Simulation summary

compound; space group; case; method; remark; result; lab value
GaAlCa2O5; P1, #1; -; DFT-PBEsol; -; V/N 11.7 Å^3/atom; -
Fe6Si; R-3m, #166; chromium replacing iron (next to 8 Fe), 1 out of 24; DFT-PBEsol; doubtful; substitution energy E_sub 0.15 eV; -
AgNi2Si; P4/mmm, #123; -; SevenNet-l3i5 (machine-learned potential); -; lowest ω_opt(Γ) (< 0 if imaginary) 93.59 cm-1; -
Cu8Ir (1 1 0) surface; I4/mmm, #139; film thickness 10.8 Å; rMS-RPBEl; doubtful: it includes the strain energy of another functional's geometry; surface formation energy 1.58 J m⁻²; -
HgLi2HF6; C2/m, #12; -; DFT-PBEsol; -; bulk modulus B0 49 GPa; -
NiPtCo2; I4/mmm, #139; -; EAM (force field); -; "G_VRH 57.87 GPa; polycrystalline Young's modulus (Hill) 158.1 GPa; elastic stiffness constant C11 232.4 GPa; elastic stiffness constant C12 174.5 GPa; elastic stiffness constant C13 177.5 GPa; elastic stiffness constant C33 242.0 GPa"; -
NaRuBi2O6; P21/c; -; DFT-HSE06; not the ground state; minimum atomic pair distance r_min 1.931 Å; -
SnNbTiHf; -; (110) slab, ~12 Å thick, outermost Sn replaced by Al; DFT-HSE06; -; density of states within about 0.2 eV of the Fermi energy 0.722 states/eV per atom; -
AlAu4; Cmmm, #65; -; DFT-r2SCAN; -; V/N 18.1 Å^3/atom; AlAu4 (P213): volume 16.59 Å³/atom (diffraction)
Ga2ZnPdSc4 (11-20) surface; R-3m, #166; film thickness 7.0 Å; DFT-r2SCAN; -; "average nearest-neighbor distance ⟨dNN⟩ 2.814 Å; slab thickness between the outermost nuclei 4.955 Å; minimum atomic pair distance r_min 2.629 Å"; -
Al3FeZr2; R-3m, #166; hafnium replacing zirconium, 1 out of 8; DFT-HSE06; doubtful: it includes the strain energy of another functional's geometry; substitution energy E_sub 0.07 eV; -
Cs2GeCl4Br2; I4/mmm, #139; -; DFT-PBEsol; without LO-TO splitting; ω_max(Γ) 294 cm-1; -
Fe; -; (0001) film, about 8 Å thick, with In for the outermost Fe; MS0; -; "density of states within about 0.2 eV of the Fermi energy 0.560 states/eV per atom; spin polarisation in the vicinity of the Fermi level 10.31 %; highest spin moment of any atom 2.111 Bohr magnetons"; -
Eu2PBr; R-3m; -; DFT-r2SCAN; -; net magnetization 3.49 μB/atom; -
MoSSe; Pmmn, #59; 2D slab, layer number N = 1; r2SCAN+D3(BJ)-ATM; -; ionization potential 5.81 eV; -
Ag2Mg4Ca; P42/mnm, #136; neutral nitrogen interstitial, calculated in a cell of 28 atoms; AM05; -; density of states within about 0.4 eV of the Fermi energy 0.400 states/eV per atom; -
Cu5Co2 (1 0 0) surface; C2/m, #12; film thickness 12.3 Å; optPBE-vdW; doubtful: it includes the strain energy of another functional's geometry; surface formation energy 1.80 J m⁻²; -
Ti2Ni3Cu; P-3m1; (11-20) surface, 4.1 Å film; DFT-r2SCAN; -; calculated bandgap 0.00 eV; -
InNi2Mg; P4/mmm, #123; lithium replacing magnesium, 1 out of 8; r2SCAN+SOC; -; density of states within about 0.4 eV of the Fermi energy 0.505 states/eV per atom; -
spinel Cr2CdS4; -; phosphorus replacing sulfur, 12.5% P-doped; DFT-PBEsol; -; "net spin magnetization integrated over the cell 11 Bohr magnetons; highest spin moment of any atom 2.845 Bohr magnetons"; -
6R-TaS2; R3m, #160; -; PBEsol+D3(BJ); -; density of states within about 0.4 eV of the Fermi energy 0.482 states/eV per atom; -
TaNb4; I4/m; -; r2SCAN+SOC; -; V/N 18.0 Å^3/atom; -
Ca2Pd2Ag; C2/m; Cd substituting for Ag, 1 in 6; vdW-DF2; doubtful: it includes the strain energy of another functional's geometry; substitution energy E_sub -0.23 eV; -
AgLa3O6 (1 1 0) surface; P2/m, #10; film thickness 6.4 Å; DFT-PBEsol; -; surface formation energy 0.69 J m⁻²; -
Cu2Zr2P3; P-1, #2; neutral phosphorus-on-copper antisite defect (4-fold site), 28-atom supercell, referenced to the pure elements; DFT-HSE06; doubtful: it includes the strain energy of another functional's geometry; formation energy E_f 2.19 eV; -
Ta4PtNi; -; (101) film, about 8 Å thick, with Cu for the outermost Ni; DFT-HSE06; -; calculated bandgap 0.00 eV; -
rock-salt MgSe; -; tellurium replacing selenium, 1 out of 27; DFT-r2SCAN; -; "cell length a 5.492 Å; average distance from the dopant site to its 6 nearest neighbors 2.850 Å; change in cell volume per atom 1.077 %"; -
cubic CdSe; F-43m, #216; -; DFT-PBEsol; -; electron effective mass 0.05 m_e; CdSe (F-43m): electron mass 0.119 m_e (film, doped, 10.5 nm, 4.2 K, cyclotron resonance)
YCuS2; P3m1; (11-20) surface, 3.9 Å film; DFT-PBEsol; -; ionization potential 4.90 eV; -
SnIn3 (1 1 1) surface; Pm-3m, #221; film thickness 10.8 Å; r2SCAN+SOC; -; work function 3.79 eV; -
ordered Si0.5Ge0.5; Pnnm, #58; antimony replacing germanium, 1 out of 16; LAK; doubtful: it includes the strain energy of another functional's geometry; substitution energy E_sub 1.35 eV; -
RhIr3 (1 1 1) surface; Pm-3m, #221; film thickness 17.6 Å; MS1; doubtful: it includes the strain energy of another functional's geometry; surface formation energy 2.61 J m⁻²; -